Simulation summary

Q: What does r²SCAN give for tetragonal Ba2V2O5 (P4/mmm, No. 123)?
A: The volume is 13.9 A^3/atom.

Q: What does r²SCAN give for Ta3Co3GaSb2 (Imm2)?
A: The volume is 16.6 A^3/atom.

Q: What does r2SCAN+rVV10 give for rhombohedral TlCrS2 (R-3m, No. 166)?
A: The volume is 20.4 A^3/atom.
Measurements on TlCrS2 (R3m) find a volume of 19.80 Å³/atom (diffraction).

Q: What does r²SCAN give for tetragonal BaMn4FeGe3 (P4/mmm, No. 123)?
A: The volume is 18.7 A^3/atom.

Task: estimate the r²SCAN result for HfZr2 (P6/mmm).
Answer: volume 22.6 A^3/atom

Task: estimate the GGA-PBEsol result for NiGaSn (R-3m).
Answer: volume 17.1 A^3/atom

Task: estimate the r2SCAN+U result for LiVO(PO4) (P-1).
Answer: volume 10.6 A^3/atom

Q: What does r²SCAN give for orthorhombic FeCo4Ge (Cmme, No. 67)?
A: The volume is 11.5 A^3/atom.

Task: estimate the r²SCAN result for Zr4SnB2N2 (R3m).
Answer: volume 13.7 A^3/atom

Q: What does r²SCAN give for tetragonal BaIrGe3 (P4/nmm, No. 129)?
A: The volume is 21.5 A^3/atom.

Q: What does r²SCAN give for cubic CaGd3N4 (Pm-3m, No. 221)?
A: The volume is 15.2 A^3/atom.

Q: What does r²SCAN give for petříčekite (copper diselenide)?
A: The volume is 19.5 A^3/atom.
In experiments on CuSe2 (Pnnm), the volume is 20.40 Å³/atom (diffraction).

Task: estimate the r²SCAN result for cubic Co8Si15As (F-43m, No. 216) (NSP calculation).
Answer: volume 12.6 A^3/atom

Q: What does r²SCAN give for TiO2 (Pbcn)?
A: The volume is 10.4 A^3/atom.
As measured, TiO2 (P42/mnm) has a volume of 10.40 Å³/atom (diffraction).

Task: estimate the HSEsol result for Au7In8SbSe16 (Pm).
Answer: volume 29.1 A^3/atom

Q: What does r²SCAN give for rhombohedral YCu4P2 (R-3m, No. 166)?
A: The volume is 14.3 A^3/atom.

Q: What does r²SCAN give for rhombohedral Ce2OsIr3 (R-3m, No. 166)?
A: The volume is 18.2 A^3/atom.

Task: estimate the vdW-DF-cx result for orthorhombic HfSiTe4 (Cmc21, No. 36).
Answer: volume 27.8 A^3/atom

Q: What does GGA-PBEsol give for monoclinic SrGeO2 (P21/m, No. 11)?
A: The volume is 18.0 A^3/atom.

Q: What does r²SCAN give for Ni15Au6Si (P3)?
A: The volume is 12.6 A^3/atom.

Q: What does r2SCAN+rVV10 give for orthorhombic strontium indium sulfide (SrIn2S4) (Fddd, No. 70)?
A: The volume is 25.7 A^3/atom.
When it is measured, the volume is 25.66 Å³/atom (diffraction).

Task: estimate the r2SCAN+rVV10 result for Y2SiS (R-3m).
Answer: volume 23.1 A^3/atom

Q: What does r²SCAN give for tetragonal Fe8BeBAs4 (I422, No. 97)?
A: The volume is 12.4 A^3/atom.

Q: What does r²SCAN give for monoclinic Nd3CuO6 (C2/m, No. 12)?
A: The volume is 15.4 A^3/atom.